O'3-sodium nickel oxide / BEEF-vdW / spin magnetic moment μS on the nickel atom: 0.72 Bohr magnetons; vs experiment: ordered moment = 1 μB (monoclinic Jahn-Teller distorted layered structure, powder, for Ni, neutron diffraction)
C15 YFe₂ (Fd-3m) / r2SCAN / average volume per atom: 16.6 Å^3/atom
rutile ZnF2 (P42/mnm) / revPBE / stiffness matrix element C33: 168 GPa / stiffness matrix element C44: 29.3 GPa / stiffness matrix element C66: 64.8 GPa; vs experiment: C33 = 192.2 GPa, C44 = 39.5 GPa, C66 = 80.7 GPa
cubic La2O3 (Ia-3) / LAK / average volume per atom: 18.9 Å^3/atom; vs experiment: volume = 18.62 Å³/atom (diffraction)
hcp yttrium (P6₃/mmc) / LDA / average volume per atom: 29.9 Å^3/atom; vs experiment: volume = 33.18 Å³/atom (diffraction)
Fe2P-type Pd₂Ge / AM05 / E_f: -0.59 eV per atom
Li2CdGeS4 (Pmn21) / revPBE+D3 / unit cell dimension a: 7.706 Å / lattice parameter b: 6.658 Å / c-axis lattice parameter: 6.317 Å; vs experiment: a = 7.737, b = 6.85, c = 6.369 Å (single crystal, 295 K, single-crystal X-ray diffraction, on the paper's own axes)
anosovite-type tantalum(V) nitride / vdW-DF2 / E_f: -1.17 eV per atom; vs experiment: formation enthalpy = -849.8 kJ/mol (powder, high-temperature oxide melt drop solution calorimetry)